First-principles data

A neutral gallium vacancy (VGa) in a sheet of gallium telluride GaTe (simulation box of 36 atoms) was studied in PBEsol, where its height difference Δz between the highest and lowest atoms equals 5.151 Å, its avg. 1NN radial relaxation around the defect (+ outward, − inward) equals -0.652 Å and its maximum displacement of a host atom from its unrelaxed position equals 1.626 Å.

Within PBEsol, an oxygen atom occupying a nitrogen lattice site (ON) (site 2 of 2) in β-Sn3N4 [P63/m, No. 176] (site fraction 1/16) is found to have a unit-cell edge length a of 8.839 Å, a c-axis length of 3.459 Å, a mean dopant-site bond length (CN = 3) of 2.091 Å and a change in cell volume per atom of 0.865 %.

Experimentally, GaAs (F-43m) has a volume of 22.59 Å³/atom (diffraction). tetragonal gallium arsenide GaAs [I-4m2, No. 119] was studied in PBEsol, where its cell volume per atom equals 22.7 A^3/atom.

In experiments on V (Im-3m), the volume is 13.88 Å³/atom (diffraction). Within PET-MAD-S 1.6 (machine-learned potential), body-centered cubic V is found to have a cell volume per atom of 13.5 A^3/atom.

hexagonal InN(11-20) surface (7.1 Å thick film) was studied in PBEsol, where its mean nearest-neighbor separation equals 2.096 Å, its extent of the slab's atomic coordinates along the surface normal equals 5.397 Å and its separation of the closest pair of atoms equals 2.060 Å.

monoclinic CsRbRe2N4F4 [C2, No. 5] was studied in PBEsol, where its heat of formation equals -1.06 eV per atom.

monoclinic hafnium titanium silicide HfTiSi4(001) surface [C2/m, No. 12] (12.8 Å thick film) was studied in PBEsol, where its E_surf equals 1.72 J m-2.

rhombohedral mercury zinc sulfide HgZnS2 [R3m, No. 160] was studied in MACE-MPA-0+D3(BJ) (machine-learned potential), where its cell volume per atom equals 22.6 A^3/atom.

As measured, the (110) surface of InP (F-43m) has a surface energy of 0.86 J/m² (single crystal, (110) face, indentation bend fracture). ZB InP(110) surface (12.5 Å thick film) was studied in PBE (remark: doubtful: it includes the strain energy of another functional's geometry), where its E_surf equals 0.59 J m-2.

A nickel atom occupying a cobalt lattice site (NiCo) in tetragonal TiTaRuCo intermetallic [P4mm, No. 99] (25% Ni-doped) was studied in r2SCAN, where its average DOS within approximately ±0.4 eV of the Fermi level equals 0.580 states/eV per atom, its spin polarization around the Fermi energy equals 27.82 %, its total magnetic moment per cell equals 4.423 μB and its max. atomic spin moment m_s equals 1.563 μB.

Within PBE, trigonal GeSiCSn [P3m1, No. 156] is found to have a cell volume per atom of 19.0 A^3/atom.

tetragonal magnesium zinc fluoride MgZnF4 [P-421m, No. 113] was studied in PBE (remark: doubtful), where its hole effective mass (harmonic mean over directions) equals 5.002 m_e.

monoclinic InSb2Ga6Al3P12 [C2, No. 5] was studied in r2SCAN, where its cell volume per atom equals 21.8 A^3/atom.

Measurements on CuS (P63/mmc) find a = 3.8 Å and a density of 4.6 g/cm³ (hexagonal, 298 K). hexagonal CuS was studied in PBE, where its unit-cell edge length a equals 3.820 Å, its c-axis length equals 16.54 Å, its calculated density equals 4.556 g/cm^3, its mean nearest-neighbor separation equals 2.215 Å and its separation of the closest pair of atoms equals 2.121 Å.

Within r2SCAN, neutral rhodium on the palladium site (RhPd) in trigonal RhPd2 intermetallic [P-3m1, No. 164] (simulation box of 27 atoms) is found to have an avg. 1NN radial relaxation around the defect (+ outward, − inward) of -0.017 Å and a maximum displacement of a host atom from its unrelaxed position of 0.033 Å.

monoclinic titanium platinum silicide TiPtSi2 [Pm, No. 6] was studied in PBEsol, where its unit-cell edge length a equals 5.590 Å, its cell parameter along the b axis equals 3.374 Å and its c-axis length equals 12.86 Å.

orthorhombic cadmium aluminum chromium sulfide CdAlCrS4 [Imma, No. 74] was studied in LDA (remark: doubtful), where its hole effective mass (harmonic mean over directions) equals 0.919 m_e.

Within PBE0@PBE, trirutile MgTa2O6(001) surface (9.2 Å thick film) is found to have an ionization energy of 9.24 eV.

A neutral iodine vacancy (VI) (next to 3 Pb) in trigonal magnesium lead iodide MgPbI4 [P-3m1, No. 164] (simulation box of 24 atoms) was studied in PBE+D3(BJ), where its total magnetic moment per cell equals 1.001 μB and its max. atomic spin moment m_s equals 0.129 μB.

Within PBE+D3(BJ), N substituting for Se (site 2 of 2) in Pd2Te2SeS [P3m1] (1 in 6) is found to have a unit-cell edge length a of 3.831 Å, a c-axis length of 19.21 Å, a mean dopant-site bond length (CN = 3) of 2.216 Å and a change in cell volume per atom of -1.804 %.

Within RPBE, a (001) film of Co (about 9 Å thick) is found to have an electron work function of 4.48 eV.

In experiments on undoped Sr2MgMoO6 (I4/m), the band gap is 2.7 eV (powder, diffuse reflectance). Within PBE, neutral magnesium on the molybdenum site (MgMo) in tetragonal strontium magnesium molybdenum oxide Sr2MgMoO6 [I4/m, No. 87] (simulation box of 40 atoms) (remark: doubtful) is found to have a calculated maximum gap around the Fermi energy of 1.992 eV.

The (11-20) surface of AlB2P2Sb [P3m1] (7.2 Å film) was studied in PBE, where its ionization energy equals 4.89 eV.

monoclinic Sb4SSeTe4 [Cm, No. 8] was studied in LDA (remark: doubtful: it includes the strain energy of another functional's geometry), where its heat of formation equals -0.15 eV per atom.